DFT results

| formula | symmetry | measured | theory | atomic volume [A^3/atom] |
|---|---|---|---|---|
| ordered Zn0.2Cd0.8Se0.4S0.6 | #5 | - | HSE06 hybrid DFT | 25.6 |
| DyPd2In | Fm-3m | volume 18.97 Å³/atom (diffraction) | GAM | 21.0 |
| Rh2Sb | #62 | volume 15.89 Å³/atom (diffraction) | r2SCAN meta-GGA | 16.1 |
| Na2Li2ZrS3O | #8 | - | HSE06 hybrid DFT | 17.8 |